Task: estimate the PBEsol result for a neutral N monovacancy (V_N) (site 1 of 3) in Nb2Hf4C3N3 in Pm, #6 (supercell of 24 atoms).
Answer: average outward breathing displacement of the defect's nearest neighbours 0.040 Å and maximum atomic displacement in the host lattice 0.063 Å

Task: estimate the WC result for O on the N site (O_N) in Th3P4-type hafnium(IV) nitride (site fraction 1/16).
Answer: theoretical largest Eg near the Fermi energy 1.129 eV and theoretical occupied-unoccupied gap 0.000 eV
Experimentally, undoped Hf3N4 (I-43d) has a band gap of 2.05 eV (soft X-ray absorption and emission spectroscopy).

Q: What does PBE give for Sb substituting for Cd (site 1 of 4) in Cd4Se3Te in Cm (6.25% Sb) (remark: doubtful: the moment doesn't fit the electron count, so bands are partly filled on this k-mesh)?
A: The theoretical largest Eg near the Fermi energy is 0.448 eV and the theoretical occupied-unoccupied gap is 0.000 eV.

Task: estimate the PBEsol result for Sb on the Nb site (Sb_Nb) in NbO (niobium monoxide) in Pm-3m, #221 (16.7% Sb-doped).
Answer: N(E) within ~0.4 eV of EF 0.382 states/eV per atom

Q: What does PBE give for the (110) surface of HfZrN2 in P4/mmm (9.0 Å film)?
A: The work function φ is 2.1 eV.

Task: estimate the PET-MAD-S 1.6 (machine-learned potential) result for Sb2SeTe2 in P2_1/m, #11.
Answer: enthalpy of formation -0.2 eV/atom

Q: What does HSE06@PBE give for the (110) facet of NaCl-type strontium telluride (14.0 Å slab)?
A: The theoretical lowest direct bandgap is 2.355 eV.
Measurements on bulk SrTe (Fm-3m) find a smallest direct gap of 3.6 eV (optical spectroscopy).

Task: estimate the PBEsol result for the (100) surface of Cu3Se2 in P-421m (9.4 Å film).
Answer: nearest-neighbor distance averaged over all atoms 2.338 Å, vertical distance between the film's topmost and bottommost nuclei 9.131 Å and minimum atomic pair distance r_min 2.296 Å

Task: estimate the HSE06@PBE result for Cs4BiNbCl12 in R-3m.
Answer: theoretical band gap 1.9 eV

Task: estimate the PBEsol result for the (110) surface of zinc-blende SiGe in F-43m (5.9 Å film, hydrogen-capped).
Answer: ionization potential (IP) 4.7 eV

Task: estimate the PBE result for the (100) facet of AgRhBaAs2 in I-4m2, #119 (4.4 Å slab).
Answer: N(E) within ~0.2 eV of EF 0.482 states/eV per atom

Q: What does vdW-DF-cx give for CrS2 in I-42d?
A: The N(E) within ~0.2 eV of EF is 0.443 states/eV per atom, the degree of spin polarisation around EF is 95.31 % and the maximum atom-resolved spin moment is 2.142 μB.

Task: estimate the PBE result for zinc blende boron phosphide.
Answer: enthalpy of formation -0.4 eV/atom
In experiments on BP (F-43m), the formation enthalpy is -115 kJ/mol (give or take 0.024, from β-rhombohedral boron and white phosphorus, at 298 K, by fluorine combustion calorimetry).

Task: estimate the r²SCAN result for the (100) facet of t-hafnia (7.2 Å slab).
Answer: theoretical band gap 4.2 eV
In experiments on HfO2 (phase not stated), the band gap is 6.0 eV (gate dielectric).

Task: estimate the r²SCAN result for Sb substituting for Ge (site 1 of 2) in SnGe2Si3N8 in Pm (1 in 4).
Answer: theoretical largest Eg near the Fermi energy 1.777 eV and theoretical occupied-unoccupied gap 0.000 eV

Task: estimate the SevenNet-0 (machine-learned potential) result for a neutral Mo monovacancy (V_Mo) (site 2 of 2) in ordered W0.5Mo0.5N in P3m1, #156 (32-atom cell, chemical potentials of the pure elements).
Answer: E_f 0.8 eV

Task: estimate the LDA result for a two-dimensional (2D) nanosheet of ordered Zr0.5Ti0.5SnS2Se2 (remark: doubtful: it includes the strain energy of another functional's geometry).
Answer: mixing energy relative to isostructural TiSnS2Se2 and ZrSnS2Se2 sheets 1.902 meV per atom

Task: estimate the PBE result for In4Sb3P in P-43m.
Answer: unit-cell edge length a 6.466 Å

Q: What does PET-OMat-S (machine-learned potential) give for AgInSe2 (silver indium diselenide) in P4/nmm, #129?
A: The mean atomic volume is 23 Å3/atom.
When AgInSe2 (I-42d) is measured, the volume is 27.00 Å³/atom (diffraction).

Task: estimate the PBE+D3(BJ) result for a two-dimensional (2D) nanosheet of TaSe2 (tantalum diselenide) in P6_3/mmc, #194 (3-layer stack).
Answer: nearest-neighbor distance averaged over all atoms 2.596 Å, out-of-plane distance between the outermost atoms 16.08 Å and average spacing between adjacent layers 6.357 Å

Task: estimate the HSE06@PBE result for the (100) surface of anti-Ruddlesden-Popper Sr4Sb2O in I4/mmm (9.9 Å film).
Answer: theoretical band gap 0.9 eV

Q: What does r²SCAN give for HgAg2SiTe4 in I-42m, #121?
A: The unit-cell edge length a is 6.323 Å, the length of lattice vector c is 12.65 Å, the volumetric mass density is 6.271 g/cm3, the nearest-neighbor distance averaged over all atoms is 2.643 Å and the minimum atomic pair distance r_min is 2.542 Å.

Q: What does r2SCAN+D3(BJ) give for a two-dimensional (2D) nanosheet of ordered In0.5Ga0.5S0.5Se0.5 in P6_3mc, #186 (2-layer stack) (remark: doubtful)?
A: The ionization potential (IP) is 6.0 eV.

Q: What does PBE+D3(BJ) give for P substituting for Se (site 7 of 7) in W2Mo2SSe7 in Cm (1 in 14)?
A: The unit-cell edge length a is 25.55 Å, the b is 3.265 Å, the length of lattice vector c is 5.651 Å, the mean distance between the dopant and its 3 nearest neighbours is 2.400 Å and the volumetric strain based on volume per atom is -1.574 %.

Task: estimate the LDA result for the (001) facet of galena (lead(II) sulfide) in Fm-3m, #225 (18.0 Å slab).
Answer: electron affinity χ 3.8 eV
Experimentally, PbS (Fm-3m) has an electron affinity of 4.6 eV (300 K).

Q: What does SCAN give for Hg3Sb2S2Cl8 in C2/m, #12 (remark: doubtful: it includes the strain energy of another functional's geometry)?
A: The enthalpy of formation is -0.8 eV/atom.

Task: estimate the PBE result for WTiHf2Si8 in C222, #21.
Answer: enthalpy of formation -0.4 eV/atom

Q: What does LDA give for GeSb2SeTe3 in R3m, #160 (remark: doubtful: it includes the strain energy of another functional's geometry)?
A: The enthalpy of formation is -0.1 eV/atom.

Q: What does r2SCAN+D3(BJ) give for a two-dimensional (2D) nanosheet of BiSbSeTe2 in P2/m, #10 (3-layer stack)?
A: The ionization potential (IP) is 5.0 eV.

Q: What does GFN1-xTB (tight binding) give for Bi on the Ti site (Bi_Ti) in a sheet of TiSe2 (titanium diselenide) (14.3% Bi-doped)?
A: The N(E) within ~0.4 eV of EF is 0.938 states/eV per atom.

Task: estimate the PBE result for the (0001) facet of hexagonal SnNi3 (8.4 Å slab).
Answer: work function φ 4.5 eV

Task: estimate the PBE result for the (11-20) facet of ordered Ga0.5Al0.5As0.5Sb0.5 in P3m1, #156 (8.5 Å slab).
Answer: nearest-neighbor distance averaged over all atoms 2.518 Å, vertical distance between the film's topmost and bottommost nuclei 7.261 Å and minimum atomic pair distance r_min 2.439 Å